Calculated properties

With HSEsol, we obtain for cubic rubidium zinc fluoride a calculated direct gap E_g,dir of 7.498 eV. With HSE06@PBE, we obtain for ordered CdSe0.25Te0.75 (#25) a calculated direct gap E_g,dir of 1.288 eV. With DFT (PBEsol), we obtain for ordered W0.5Mo0.5S2 (#187) (at p = 0.5 GPa) a calculated direct gap E_g,dir of 1.576 eV. In experiments on W0.5Mo0.5S2 (alloy, P63/mmc) at ambient pressure, the smallest direct gap is 1.85 eV (photoluminescence). With r2SCAN meta-GGA, we obtain for ordered Hf0.5Zr0.5O2 (#115) ((100) in-plane biaxial strain of +3%, no out-of-plane cell relaxation) a calculated direct gap E_g,dir of 4.795 eV. With rSCAN, we obtain for BaPbTi2O6 (#38) (lattice fixed to that of BaPbZr2O6) a calculated direct gap E_g,dir of 3.139 eV. Calculations on cubic lithium bismuthide (#225) (-1.5% [111] uniaxial strain) with DFT (PBEsol) yield a calculated direct gap E_g,dir of 1.120 eV. With DFT (PBEsol), we obtain for PbSbS2Br (#12) (uniaxial ε_[100] = +2%, ε_⊥ = 0) a calculated direct gap E_g,dir of 1.339 eV. Calculations on ordered Ge0.25Si0.75O2 (#5) (uniaxial ε_[010] = -1.5%, ε_⊥ = 0) with HSE06@PBE yield a calculated direct gap E_g,dir of 6.754 eV. Calculations on tetragonal PbTiO3 (P4mm) (+0.8% biaxial strain in the (001) plane) with GW (G0W0 from PBE) yield a calculated direct gap E_g,dir of 3.741 eV. Calculations on In2GaP3 (Imm2) (-0.8% uniaxial strain along [010]) with PBEsol+D3 yield a calculated direct gap E_g,dir of 0.933 eV. Calculations on cubic perovskite BZO with HSE06@PBE yield a calculated direct gap E_g,dir of 5.316 eV. Measurements on BaZrO3 (Pm-3m) find a smallest direct gap of 5.3 eV (cubic perovskite, Gamma-Gamma). Calculations on ZrTiCo2Bi2 (#115) with BLYP yield a calculated direct gap E_g,dir of 0.914 eV. Calculations on a free-standing 2D crystal of hafnium disulphide with HSE06 hybrid DFT yield a calculated direct gap E_g,dir of 2.531 eV. With GW (G0W0 from PBE), we obtain for GeSc2Se2Te2 (#44) (remark: doubtful: the step to a band edge, which was taken from another method's bands, may not hold here) a calculated direct gap E_g,dir of 1.129 eV. Calculations on wurtzite beryllium sulphide (at p = 5 GPa) with HSE06@PBE yield a calculated direct gap E_g,dir of 6.278 eV. Calculations on ordered PbS0.5Se0.5 (#166) (-1% [1-100] uniaxial strain) with GLLB-SC yield a calculated direct gap E_g,dir of 1.103 eV. Measurements on unstrained PbS0.5Se0.5 (alloy, Fm-3m) find a band gap of 0.33 eV (300 K).